First-principles data

With r²SCAN, we obtain for BeTl$_{2}$TiTe$_{4}$ (Fmm2, orthorhombic) a calculated bandgap of 0.31 eV.
With PBEsol+DMFT, we obtain for NiGeO3 (R-3) a calculated bandgap of 4.68 eV.
With r²SCAN, we obtain for Mg$_{4}$Li$_{3}$Ge (R$\bar{3}$m, rhombohedral) (using the Mg$_{4}$Ag$_{3}$Ge cell parameters) a calculated bandgap of 0.00 eV.
Calculations on Pt$_{6}$In$_{8}$Si (R$\bar{3}$, rhombohedral) with HSE yield a calculated bandgap of 0.00 eV.
With PBE0, we obtain for MgHfO$_{3}$ (P4mm, tetragonal) a calculated bandgap of 4.22 eV.
Calculations on C$_{16}$H$_{24}$Cl$_{2}$N$_{2}$O$_{4}$ (P$\bar{1}$, triclinic) (+2% equibiaxial strain in (001)) with HISS yield a calculated bandgap of 2.95 eV.
Calculations on TiNbS (P4/nmm, tetragonal) with HSE06+D3(BJ) yield a calculated bandgap of 0.00 eV.
With GGA-PBEsol, we obtain for Sn$_{6}$In$_{6}$P$_{2}$N (C2/m, monoclinic) a calculated bandgap of 0.00 eV.
Calculations on Mo$_{4}$Co$_{2}$NiAg (Pmm2, orthorhombic) (using the Mo$_{4}$Co$_{2}$CuNi cell parameters) with HSE yield a calculated bandgap of 0.00 eV.
With HSE, we obtain for NbRu$_{2}$Li (Fm$\bar{3}$m, cubic) a calculated bandgap of 0.00 eV.
With evGW0@r2SCAN, we obtain for He (Im$\bar{3}$m, cubic) a calculated bandgap of 28.09 eV.
With HSE, we obtain for ZnS$_{2}$O$_{7}$ (P$\bar{1}$, triclinic) a calculated bandgap of 6.88 eV.
With HSE, we obtain for Hf$_{3}$NbCN$_{3}$ (Amm2, orthorhombic) (-1.5% equibiaxial strain in (001)) a calculated bandgap of 0.00 eV.
With HSE06+D3(BJ), we obtain for C10H8Cl2F2N2Pt (P-1) (at 0.5 GPa) a calculated bandgap of 3.70 eV.
Calculations on Ba2SrCaSe3S (P1) with r2SCAN+rVV10+SOC yield a calculated bandgap of 2.22 eV.
Calculations on CH$_{4}$N$_{2}$O (P2$_{1}$/c, monoclinic) with HSE06+D3 yield a calculated bandgap of 6.31 eV.
With HSE, we obtain for Mg$_{7}$Se$_{5}$Te$_{2}$ (R3m, rhombohedral) (uniaxial strain ε = -1% along [11$\bar{2}$0]) a calculated bandgap of 2.39 eV.
With MVS, we obtain for MgAl2N (P63/mmc) a calculated bandgap of 0.00 eV.
Calculations on VFe5S8 (Pm) (at 20 GPa) with HSEsol yield a calculated bandgap of 0.00 eV.
Calculations on C2H8AtN (C2/m) with ωB97X yield a calculated bandgap of 8.92 eV.
With HSE, we obtain for GeSi$_{5}$ (Fmm2, orthorhombic) a calculated bandgap of 0.73 eV.
With DFT-LDA, we obtain for Hf$_{4}$C$_{3}$O (Cmmm, orthorhombic) a calculated bandgap of 0.00 eV.
With rev-vdW-DF2, we obtain for SrAlGe (P$\bar{6}$m2, hexagonal) a calculated bandgap of 0.00 eV. Experimentally, it has a band gap of 0 eV (a metal, no gap).
Calculations on TaPt3Se8 (C2/m) (+1.6% uniaxial strain along [001], other dimensions held) with HSE03 yield a calculated bandgap of 0.00 eV.
Calculations on InGa$_{3}$Sb$_{3}$As (R3m, rhombohedral) (uniaxial strain ε = -2% along [11$\bar{2}$0]) with HSE yield a calculated bandgap of 0.49 eV.
Calculations on KBe2BO3F2 (R32) with r2SCAN+D3(BJ) yield a calculated bandgap of 6.86 eV. In the lab, it shows an optical gap of 8.45 eV (UV absorption edge).
With PBE0, we obtain for AgC$_{6}$F$_{5}$ (Cmcm, orthorhombic) a calculated bandgap of 4.88 eV.
With PBEsol+DMFT, we obtain for SrCa$_{3}$Rh$_{2}$Ag$_{2}$N$_{2}$ (Fmmm, orthorhombic) a calculated bandgap of 0.00 eV.
With HSE, we obtain for Mo$_{3}$Se$_{2}$S$_{2}$Te$_{2}$ (Cm, monoclinic) (pressure: 1.5 GPa) a calculated bandgap of 1.04 eV.
With DFT-LDA, we obtain for ScSbRu$_{2}$O$_{6}$ (C2/m, monoclinic) a calculated bandgap of 0.00 eV.
With HSE, we obtain for Os3Si (Fm-3m) a calculated bandgap of 0.00 eV.
With WC, we obtain for Cu$_{2}$NbVO$_{6}$ (R3, rhombohedral) (uniaxial ε_[0001] = -4.5%, ε$_{⊥}$ = 0) a calculated bandgap of 0.78 eV.